With PBEsol+D3, we obtain for In$_{3}$Al$_{3}$P$_{2}$As$_{4}$ (space group Cm) a mean electron mass of 0.08 m_e.
With SCAN, we obtain for a two-dimensional (2D) nanosheet of Mo$_{3}$Se$_{4}$ a density of states within about 0.2 eV of the Fermi level of 0.528 states/eV per atom.
Calculations on Sr$_{2}$TaSnO$_{6}$ (space group C2/m) with PBEsol yield a density of states within about 0.2 eV of the Fermi level of 0.213 states/eV per atom.
With PBEsol, we obtain for SrMgNi$_{4}$O$_{8}$ (space group I$\bar{4}$m2) (ferromagnetic (110) sheets with alternating magnetization) a density of 4.737 g/cm³ and a mean distance to the nearest neighbour of 1.893 Å.
Calculations on ZnTe (space group F-43m) (-3% biaxial strain in the (110) plane, other dimensions held) with r2SCAN+D3(BJ) yield a calculated smallest direct gap of 2.152 eV. Experiment gives unstrained ZnTe (F-43m) a band gap of 2.26 eV (bulk).
With PBE, we obtain for ZrMn$_{6}$Al$_{6}$ (space group Immm) a lattice constant a of 5.062 Å, a lattice constant b of 8.408 Å and a lattice constant c of 8.565 Å.
With PBEsol, we obtain for Sn$_{2}$ZrTiO$_{6}$ (space group P4/mmm) (at 4 GPa) a change in volume of -2.143 %.
With SevenNet-l3i5 (machine-learned potential), we obtain for KLaRu$_{2}$O$_{6}$ (space group P4/mmm) a volume of 12.7 Å³/atom.
With PBE0@PBE, we obtain for In$_{2}$GaAlO$_{6}$ (space group P$\bar{6}$m2) (under biaxial strain of +3.6% in the (0001) plane, other dimensions fixed) a calculated band gap of 3.58 eV.
With vdW-DF-cx, we obtain for wurtzite gallium(III) phosphide a calculated band gap of 1.29 eV. In the lab, GaP (P63mc) shows a band gap of 2.19 eV (nanostructure, film, 10 K, photoluminescence excitation).
Calculations on zirconium diselenide (ZrSe$_{2}$) (space group P4$_{2}$/nmc) with PBEsol yield a calculated band gap of 0.37 eV. In experiments on ZrSe2 (C6 (CdI2 type), P-3m1), the optical gap is 1.2 eV (298 K).
With LDA, we obtain for indium (In) (space group R$\bar{3}$m) a Drude plasma energy (mean over directions) of 10.87 eV, a Drude plasma energy (in the basal plane) of 10.66 eV, a Drude plasma energy (along c) of 11.29 eV, a resistivity times mean free path, ρλ (mean over directions) of 6.946 10⁻¹⁶ Ω m² and a resistivity times mean free path, ρλ (in the basal plane) of 7.263 10⁻¹⁶ Ω m². In the lab, In (I4/mmm) shows a plasma energy of 10.9 eV (unrestricted Drude plus two-Lorentz fit).
With MEAM (force field), we obtain for rock-salt titanium monocarbide (remark: without LO-TO splitting) a top optical phonon of 695 cm-1.
With HSE06@PBE, we obtain for CaZn$_{3}$O$_{4}$ (space group I$\bar{4}$2m) ([100] axis strained uniaxially by +1%) a calculated smallest direct gap of 3.140 eV.
With PBE+D3(BJ), we obtain for BiScSeTe$_{2}$ (space group R3m) a volume of 28.8 Å³/atom.
With r2SCAN, we obtain for a two-dimensional (2D) nanosheet of ZrSn$_{3}$S$_{8}$ (uniaxially strained in-plane by -1.5%, normal to a shortest lattice vector) an electron affinity of 5.82 eV.
Calculations on ZrTaNb$_{4}$N$_{6}$ (space group P3m1) with PBEsol yield a density of states within about 0.4 eV of the Fermi level of 0.247 states/eV per atom.
With PBEsol, we obtain for Mg$_{4}$S$_{2}$SeTe (space group P3m1) a density of 2.957 g/cm³, a mean distance to the nearest neighbour of 2.506 Å, a lattice constant a of 4.200 Å, a lattice constant c of 13.52 Å and a mean distance from the Mg site to its 4 nearest neighbours of 2.567 Å.
With MACE-MPA-0 (machine-learned potential), we obtain for NbAlN$_{2}$ (space group P$\bar{3}$m1) (-1.2% equibiaxial strain in (0001)) an energy relative to the unstrained cell of 5.836 meV/atom and a mean in-plane stress, positive in tension of -8.069 GPa.
Calculations on AgIn (space group P4/mmm) with PBE yield a density of 8.681 g/cm³, a mean distance to the nearest neighbour of 3.090 Å, a lattice constant a of 3.158 Å, a lattice constant c of 4.271 Å and a mean distance from the Ag site to its 12 nearest neighbours of 3.113 Å.
With LDA, we obtain for Sn₂AsBr (space group Amm2) (+3% strain along the [100] axis, no transverse cell relaxation) (remark: doubtful) a density of states within about 0.2 eV of the Fermi level of 0.085 states/eV per atom.
Calculations on AlB$_{3}$N$_{4}$ (space group Imm2) with rev-vdW-DF2 yield a volume of 10.3 Å³/atom.
Calculations on ordered InTe$_{0.5}$Se$_{0.5}$ (space group Cm) (+3.38% [001]/[010] shear strain) with LDA (remark: doubtful: the gap is so narrow that the bands may be crossed or inverted) yield a calculated band gap of 0.10 eV.
Calculations on CuPt-ordered In2PAs (space group R3m) with PBE (remark: doubtful: it includes the strain energy of another functional's geometry) yield an energy of formation of -0.23 eV/atom.